Formula & Symmetry & Case & Functional & Remark & Result & experiment \\
\hline
B$_{7}$N$_{6}$P & No. 119 & - & PBEsol & - & unit-cell parameter a 2.636 Å; unit-cell edge length c 26.41 Å; density 3.450 g/cc; average distance from each atom to its closest neighbor 1.605 Å & - \\
YCoO$_{2}$S & No. 25 & under 4.5 GPa pressure & rev-vdW-DF2 & - & volume 12.4 Å3/atom & - \\
Zr2Ta5C7 & C2/m & -1.6% uniaxial strain along [001] & PBEsol & - & unit-cell parameter a 10.59 Å; b-axis length 3.191 Å; unit-cell edge length c 9.384 Å; density 12.33 g/cc; average distance from each atom to its closest neighbor 2.212 Å; shortest Zr–neighbor distance in the first coordination shell 2.238 Å & - \\
CdZnTe2 & P3m1 & -2.4% biaxial strain in the (0001) plane, other dimensions held & bond-order (force field) & without LO-TO splitting & highest Γ-point phonon frequency 238 cm⁻¹ & - \\
MnFeCo & No. 156 & - & LDA & - & volume 9.8 Å3/atom & - \\
Na$_{3}$V$_{6}$N$_{11}$ & No. 100 & under 2.5 GPa pressure & PBEsol & - & electron effective mass m* 1.44 mₑ & - \\
Fe2Pt3Ni3 & P4mm & +1% biaxial strain in the (001) plane & PBEsol & - & magnetic moment 1.14 μB/atom & - \\
SnGeCS & No. 160 & under 8 GPa pressure & PBE & - & electronic DOS in a window of about ±0.2 eV centered on the Fermi energy 0.212 states/eV per atom & - \\
ordered Zr$_{0.5}$Ti$_{0.5}$O$_{2}$ & No. 65 & under biaxial strain of +3.6% in the (001) plane, other dimensions fixed & LDA & doubtful & strain energy 39.18 meV per atom & - \\
ordered AlIn$_{0.5}$Ga$_{0.5}$O$_{3}$ & No. 187 & - & r2SCAN & - & ΔH$_{f}$ -2.23 eV per atom & - \\
Nb$_{2}$AuCuSi$_{4}$ & No. 115 & - & PBEsol & - & electronic DOS in a window of about ±0.2 eV centered on the Fermi energy 0.181 states/eV per atom & - \\
Pb$_{2}$BiTaS$_{6}$ & No. 12 & - & PBE & - & ΔH$_{f}$ -0.53 eV per atom & - \\
LiFeHf$_{2}$F$_{11}$ & No. 12 & - & PBE+U & - & ΔH$_{f}$ -3.76 eV per atom & - \\
InAlO$_{3}$ & No. 8 & -2% biaxial strain parallel to (001) & LDA & - & theoretical band gap 1.99 eV & - \\
Mg$_{2}$AsCl & No. 156 & -1.2% biaxial strain parallel to (0001) & MACE-MPA-0+D3(BJ) (machine-learned potential) & - & volume 22.4 Å3/atom & - \\
B$_{2}$NSb & No. 187 & - & rev-vdW-DF2 & - & density 4.245 g/cc; average distance from each atom to its closest neighbor 1.941 Å; unit-cell parameter a 3.361 Å; mean Sb-site bond distance (CN = 3) 1.941 Å & - \\
ScInO$_{3}$ & No. 161 & -1.5% biaxial strain parallel to (10$\bar{1}$0) & PBEsol & - & directional harmonic mean hole mass ⟨1/m$_{h}$*⟩⁻¹ 1.918 mₑ; strain energy 4.655 meV per atom; half-trace of the in-plane stress tensor (compression negative) -3.818 GPa & - \\
FeGa$_{3}$ & No. 136 & +2% biaxial strain parallel to (001) & PET-OMAD-S+D3(BJ) (machine-learned potential) & - & strain energy 6.456 meV per atom; half-trace of the in-plane stress tensor (compression negative) 3.414 GPa & - \\
LiZnPS$_{4}$ & No. 82 & - & PBEsol & - & electron effective mass m* 1.29 mₑ & - \\
Sr$_{2}$ZrNbO$_{6}$ & No. 123 & - & r2SCAN & - & electronic DOS in a window of about ±0.2 eV centered on the Fermi energy 0.220 states/eV per atom & - \\
Na$_{3}$BiO$_{4}$ & No. 65 & -2.4% biaxial strain parallel to (001) & PET-OMat-S (machine-learned potential) & - & strain energy 6.333 meV per atom; half-trace of the in-plane stress tensor (compression negative) -3.373 GPa & - \\
Mg2GeZnS4 & P4mm, #99 & - & PET-OMAD-S (machine-learned potential) & - & C$_{44}$ 40.61 GPa; polycrystalline Poisson's ratio ν (Hill average) 0.239; longitudinal wave speed c$_{L}$ in a polycrystal 6.045 km/s; v$_{t}$ (polycrystal) 3.540 km/s; elastic Debye temperature θ$_{D}$ 450.8 K & - \\
TiWSi$_{4}$ & No. 22 & +0.8% biaxial strain parallel to (001) & PET-OMAD-S (machine-learned potential) & - & strain energy 1.884 meV per atom; half-trace of the in-plane stress tensor (compression negative) 2.647 GPa & - \\
alpha-GeSe & No. 62 & - & rVV10 & - & unit-cell parameter a 11.31 Å; b-axis length 3.952 Å; unit-cell edge length c 4.484 Å; density 5.026 g/cc; average distance from each atom to its closest neighbor 2.615 Å; shortest Ge–neighbor distance in the first coordination shell 2.615 Å & a = 10.818, b = 3.833, c = 4.388 Å (powder XRD, on the paper's own axes), density 5.52 g/cm³ (orthorhombic) \\